First-principles data

Compound & Space group & Case & Functional & Remark & Calculated VBM–CBM gap [eV] & measured \\
\hline
HfPt$_2$ & - & film, in (101) orientation,, about 13 Å thick ({301} on the underlying tetragonal axes) & PBEsol & - & 0.00 & - \\
Fr$_3$Bi & - & film, in (110) orientation,, about 10 Å thick, with Li for the outermost Fr & HISS & - & 0.00 & - \\
BaCuSb(11$\bar{2}$0) surface & P6$_3$/mmc & 6.8 Å film & N12-SX & - & 1.00 & - \\
Sc$_2$InGa$_2$N$_5$(0 1 0) surface & C2/m & 9.0 Å film & r2SCAN & - & 1.95 & - \\
FeIr$_2$Rh & I4/mmm & - & TM & - & 0.00 & - \\
Pb$_4$SnSe$_2$Te$_3$(0 1 0) surface & Cm & 4.4 Å film & HSE06 & - & 1.79 & - \\
MgZrSb(0 0 1) surface & I4/mmm & 7.4 Å film & HSE06 & - & 0.00 & - \\
Sr2ScZrO6 & P21/c & (010) surface, 8.7 Å film & HSE06 & - & 0.00 & - \\
CaF2 & P42/mnm & - & HSE06 & - & 8.92 & CaF2 (Fm-3m): band gap = 12.0 eV (298 K) \\
Ag2HgSnS2Se2 & P1 & - & TPSSh & - & 0.47 & - \\
As$_2$SSe$_2$ & R$\bar{3}$m & nanosheet, 1 layer & HSE06+D3 & - & 1.30 & bulk As2SSe2 (amorphous): optical gap = 1.94 eV \\
CaSnO3 & R-3 & - & r2SCAN0 & - & 5.95 & band gap = 4.4 eV (powder, optical absorption) \\
La4Pd2Ag5 & P2/m & (100) surface, 22.1 Å film & mTASK & - & 0.00 & - \\
ZrTi3Te8 & R-3m & sheet, 1 layer & r2SCAN+D3(BJ) & - & 0.00 & - \\
WB2 & R-3m & (11-20) surface, 9.0 Å film & r2SCAN+SOC & - & 0.00 & bulk WB2 (P63/mmc): band gap = 0 eV (metallic, no gap) \\
SrCo$_2$PAs(1 0 0) surface & I4mm & 7.6 Å film & LDA & - & 0.00 & - \\
TiIrAu & C2/m & - & GAM & - & 0.00 & - \\
Zr$_2$AuC(0 0 1) surface & Cmcm & 9.3 Å film & r2SCAN & - & 0.00 & - \\
TiMnSb & Pnma & - & TASK & doubtful & 0.00 & - \\
Sb5Se5S2 & C2/m & (100) surface, 6.6 Å film & HSEsol & - & 0.00 & - \\
Mn$_2$ZnO$_6$(11$\bar{2}$0) surface & P$\bar{3}$1m & 9.6 Å film & r2SCAN & doubtful: so small a gap may close between the k-points & 0.04 & - \\
MgNiN(1 1 0) surface & P4/mmm & 6.6 Å film & HSE06 & - & 0.00 & - \\
BaSrCd3Hg & R3m & - & rMS-RPBEl & - & 0.00 & - \\
Mn$_2$FePtNi$_2$ & P4mm & - & PBEsol+DMFT & - & 0.00 & - \\